MgZnS2 [Cm]
functional: DFT (LDA)
calculated electronic band gap: 2.5 eV

In2PBi [#122], (110) surface plane, 8.9 Å thick film
functional: HISS+SOC
calculated electronic band gap: 1.2 eV

Ta5Mo2, thin film exposing the (0001) face, t_film ≈ 13 Å, surface ∥ parent {111}_cubic, outermost Ta → Nb
functional: MS0
calculated electronic band gap: 0.0 eV

Ti2GaGe3 [#38], (110) surface plane, 7.7 Å thick film
functional: DFT-HSE06
calculated electronic band gap: 0.0 eV

ordered Cd0.6Zn0.4Se0.4Te0.6 [#44]
functional: SCAN+rVV10
calculated electronic band gap: 0.8 eV

Ni2AuZn [#139]
functional: PBEsol+DMFT
calculated electronic band gap: 0.0 eV

Y2Ag2Sn [P4/mbm]
functional: DFT-HSE06
calculated electronic band gap: 0.0 eV

Pt3GeBi5 [#157]
functional: DFT-HSE06
calculated electronic band gap: 0.0 eV

NiAl6 [R-3]
functional: TM
calculated electronic band gap: 0.0 eV

NaAlSe2 [#15], (010) surface plane, 4.4 Å thick film
functional: DFT-HSE06
calculated electronic band gap: 4.0 eV

GaAl2As3 [#31]
functional: DFT-PBEsol
calculated electronic band gap: 1.3 eV

SrAu2AgAl2 [#164]
functional: DFT-HSE06
calculated electronic band gap: 0.0 eV

BaLaTe2 [R-3m], (11-20) surface, 7.0 Å film
functional: DFT-HSE06
calculated electronic band gap: 0.0 eV

Y5Cu4Ga [#123], (110) surface plane, 4.9 Å thick film
functional: DFT (LDA)
calculated electronic band gap: 0.0 eV

Ni2Zn2Ge [#164], (10-10) surface plane, 10.2 Å thick film
functional: PBEsol+DMFT
calculated electronic band gap: 0.0 eV

MnHgSe2 [#166], (11-20) surface plane, 6.7 Å thick film
functional: PBEsol+DMFT
calculated electronic band gap: 0.0 eV

LiO3 [#44], (100) surface plane, 4.1 Å thick film
functional: MS1
calculated electronic band gap: 0.0 eV

CuAlTe2 [#6], free-standing 2D crystal, 2 monolayers
functional: HSE06+D3
remark: doubtful
calculated electronic band gap: 1.7 eV
lab value: bulk CuAlTe2 (I-42d): band gap = 2.06 eV

Sc3AsTe [#11]
functional: DFT-PBEsol
calculated electronic band gap: 0.0 eV

Au3Cu2, thin film exposing the (001) face, approximately 13 Å in thickness, {111}-oriented with respect to the parent tetragonal axes
functional: HISS+SOC
calculated electronic band gap: 0.0 eV

AgP2BiSe6 [#148], free-standing 2D crystal, layer number N = 1
functional: r²SCAN+rVV10
calculated electronic band gap: 1.8 eV
lab value: bulk AgP2BiSe6 (R-3): band gap = 1.44 eV (single crystal, optical transmission)

CaY2Pd [#123], (110) surface plane, 7.5 Å thick film
functional: DFT-HSE06
calculated electronic band gap: 0.0 eV

MoNi5 [P-62m], (10-10) surface, 7.5 Å film
functional: DFT-r2SCAN
calculated electronic band gap: 0.0 eV

Co2PdCuO [#123]
functional: LDA+U
calculated electronic band gap: 0.0 eV